DFT results

When Cd2MgSeTe2 in P3m1 is calculated with revPBE+D3(BJ), the volume is 31.3 Å³ per atom.

We ran PBE on N2 Nb1 Zr1 in P3m1, No. 156 and found that its volume is 11.4 Å³ per atom.

We ran PBE on Al2 Lu1 O6 Y1 in P-3m1, No. 164 and found that its volume is 11.6 Å³ per atom.

When Mg2 Pd1 Zn1 in P4/mmm, No. 123 (-0.5% uniaxial strain along [001]) is calculated with revPBE, the volume is 17.4 Å³ per atom.

When GeBiSbSe4 in I-4m2 (at 4.5 GPa) is calculated with PBEsol, the volume is 24.5 Å³ per atom.

We ran LDA+U on Pb2SnTiO6 in P4mm (started as Cm) and found that its volume is 12.9 Å³ per atom.

We ran PBEsol on Cd3 Mg4 O7 in Imm2, No. 44 (+1% uniaxial strain along [010]) and found that its volume is 13.6 Å³ per atom.

We ran PET-OMat-S (machine-learned potential) on MgLu2S4 thiospinel (+2.4% biaxial strain in the (001) plane) and found that its volume is 24.1 Å³ per atom. Experiment gives unstrained MgLu2S4 (Fd-3m) a volume of 23.44 Å³/atom (diffraction).

When La1 Ni1 Zn1 in P-62m, No. 189 is calculated with SevenNet-0 (machine-learned potential), the volume is 19.9 Å³ per atom.

When Al1 Ga1 In1 P3 in P3m1, No. 156 (+2% biaxial strain in the (0001) plane) is calculated with r²SCAN, the volume is 22.8 Å³ per atom.

When Co3 Pt1 Si4 in Amm2, No. 38 (+1% biaxial strain in the (010) plane) is calculated with PBEsol, the volume is 11.8 Å³ per atom.

We ran MACE-MPA-0 (machine-learned potential) on CoSb2 in Pnnm (-1% biaxial strain in the (010) plane) and found that its volume is 20.4 Å³ per atom.

We ran r²SCAN on ordered AlP0.8As0.2 in Imm2, No. 44 (-2% uniaxial strain along [100]) and found that its volume is 20.8 Å³ per atom.

We ran SevenNet-0 (machine-learned potential) on ordered Si0.5Ge0.5 in R-3m, No. 166 and found that its volume is 21.8 Å³ per atom.

We ran CHGNet 0.3.0 (machine-learned potential) on Al1 As6 Ga3 In2 in P3m1, No. 156 (+0.5% biaxial strain in the (0001) plane) and found that its volume is 25.7 Å³ per atom.

We ran PET-OMAD-S (machine-learned potential) on Hf1 N3 Nb1 Zr1 in P-3m1, No. 164 (-2% uniaxial strain along [11-20]) and found that its volume is 11.1 Å³ per atom.

When Ga1 P1 S1 Zn1 in R3m, No. 160 (-0.5% biaxial strain in the (0001) plane) is calculated with PBEsol, the volume is 19.6 Å³ per atom.

When ordered Sc0.5In0.5N in Cm, No. 8 is calculated with PBE, the volume is 12.3 Å³ per atom.

We ran PBE on CsCl-type common salt and found that its volume is 21.5 Å³ per atom. Experiment gives NaCl (Fm-3m) a volume of 22.19 Å³/atom (diffraction).

When aluminium arsenide (-0.8% biaxial strain in the (110) plane) is calculated with RPBE, the volume is 24.1 Å³ per atom. In experiments on unstrained AlAs (F-43m), the volume is 22.67 Å³/atom (diffraction).

We ran LDA on Ba1 Pb2 S6 Sr1 in I-42m, No. 121 (at 2 GPa) and found that its volume is 26.3 Å³ per atom.

We ran PBE on Mo1 N2 Ta1 in P-6m2, No. 187 and found that its volume is 10.6 Å³ per atom.

We ran optB88-vdW on Sn3GeSe4 in Pm (-0.5% biaxial strain in the (001) plane) and found that its volume is 27.8 Å³ per atom.

When Ge1 O6 Zr2 in Immm, No. 71 is calculated with SevenNet-l3i5 (machine-learned potential), the volume is 10.8 Å³ per atom.